First-principles data

Q: What does PET-OMat-S (machine-learned potential) give for rhombohedral arsenic?
A: The volume is 22.6 Å³ per atom.
In experiments on it, the volume is 21.52 Å³/atom (299 K, diffraction).

Q: What does DFT (PBE) give for RhPtO4 (space group Pmmm, #47)?
A: The volume is 11.0 Å³ per atom.

Task: estimate the rSCAN result for Co7NiSi8 (space group R3).
Answer: volume 10.6 Å³ per atom

Task: estimate the DFT (PBEsol) result for Ca6O4SeS (space group P-3m1).
Answer: volume 16.5 Å³ per atom

Task: estimate the SevenNet-0+D3(BJ) (machine-learned potential) result for AlPb2NbO6 (space group Amm2, #38) (ordered, space group Amm2, 67% unlike pairs).
Answer: volume 12.5 Å³ per atom

Task: estimate the PET-OMat-S (machine-learned potential) result for dinickel germanide (Ni2Ge) (space group Pnma, #62).
Answer: volume 11.9 Å³ per atom

Task: estimate the DFT (PBEsol) result for Pt3In2 (space group P6_3/mmc, #194) (-1.5% uniaxial strain parallel to [0001]).
Answer: volume 18.4 Å³ per atom

Task: estimate the DFT (PBEsol) result for CsLuS2 (space group P6_3/mmc, #194) (biaxially strained by -1.5% in the (0001) plane).
Answer: volume 26.1 Å³ per atom